ScAlTe₃ (space group Imm2, orthorhombic), 1/1 superlattice / HSE06 / volume 39.6 Å³/atom
Ti₂CoAl₂ (space group I4mm, tetragonal) / EAM (force field) / shear modulus (Hill average) 33.44 GPa / Young's modulus (Hill average) 89.24 GPa / elastic constant C11 161.9 GPa / elastic constant C12 52.31 GPa / elastic constant C13 75.63 GPa / elastic constant C33 95.20 GPa
scandium monoselenide (space group P6₃/mmc, hexagonal) / r²SCAN / volume 20.5 Å³/atom; vs measured: ScSe (Fm-3m): volume = 20.09 Å³/atom (diffraction)
Mo₄C₃ (space group R3̄m, rhombohedral) / GGA-PBEsol / energy of formation -0.03 eV/atom
MgLuAu₂Zn₂ (space group P3̄m1, trigonal) / MS-PBEl / density of states within about 0.4 eV of the Fermi level 0.401 states/eV per atom
Au₂Al (space group Pnma, orthorhombic) / r²SCAN / lattice constant a 6.845 Å / lattice constant b 3.238 Å / lattice constant c 8.925 Å / density 14.13 g/cm³ / mean distance to the nearest neighbour 2.649 Å / mean distance from Al to its 9 nearest neighbours 2.743 Å
rutile niobium(IV) oxide / GGA-PBEsol / volume 11.7 Å³/atom; vs measured: NbO2 (I41/a): volume = 11.68 Å³/atom (diffraction)
LuKF₄ (space group P4/mmm, tetragonal) / LDA / energy of formation -3.87 eV/atom
VSe₂H, isolated sheet, parallel bilayer, Se-on-V stacking / TASK / ionization energy 5.65 eV
CsK₂Au₃As₂ (space group R3̄m, rhombohedral) / r²SCAN / energy of formation -0.61 eV/atom
ZrSnSe₂S₂ (space group C2, monoclinic), 1/1 superlattice / GLLB-SC / calculated band gap 2.04 eV
Pt₂Co (space group I4/mmm, tetragonal) / LDA / density of states within about 0.4 eV of the Fermi level 1.122 states/eV per atom / spin polarisation near the Fermi level -29.97 % / largest spin moment on one atom 1.891 μB / magnetocrystalline anisotropy (positive for an easy axis) -0.337 meV/atom / magnetocrystalline anisotropy per volume (positive for an easy axis) -4.045 MJ/m³ / orbital moment of the most magnetic element 0.036 μB
LiLa₂AuO₂Te₂ (space group P4̄m2, tetragonal) / HSE06 / mean electron mass 4.28 m_e
TiCo2Al2 (space group R3m) / GGA-PBEsol / density of states within about 0.4 eV of the Fermi level 0.996 states/eV per atom / spin polarisation near the Fermi level -15.39 % / largest spin moment on one atom 0.690 μB
Rb₂HfF₄Br₂ (space group C2/m, monoclinic) / GGA-PBEsol / volume 24.6 Å³/atom
Heusler NbCo₂Ga / SCAN / energy of formation -0.42 eV/atom
VCr₂ (space group I4/mmm, tetragonal) / RPA@r²SCAN / energy of formation -0.06 eV/atom
ordered MnCoSi₀.₅Ge₀.₅ (space group P6̄m2, hexagonal), 1/1 superlattice / LDA / energy of formation -0.32 eV/atom
MnIr2Co (space group P4/mmm) / r²SCAN+rVV10 (remark: doubtful) / elastic constant C13 195.7 GPa / elastic constant C33 350.0 GPa / elastic constant C44 177.4 GPa / largest spin moment on one atom 3.463 μB / orbital moment of the most magnetic element 0.045 μB / Poisson's ratio (Hill average) 0.261
VFe₂Ni₂ (space group C2/m, monoclinic) / MACE-MPA-0 (machine-learned potential) (remark: not the ground state) / bulk modulus 167 GPa
TaNbCSe₂, isolated sheet / LDA (remark: doubtful: it includes the strain energy of another functional's geometry) / energy of formation -0.84 eV/atom
Sn4SSe3 (space group Pm) / r²SCAN+rVV10 / hole mass (harmonic mean over directions) 0.343 m_e
Pt2CoNi2Al3 (space group R3m) / HSE06 / net moment 0.33 μB/atom
Au₃CuIn (space group P3m1, trigonal) / r²SCAN+rVV10 / density of states within about 0.4 eV of the Fermi level 0.329 states/eV per atom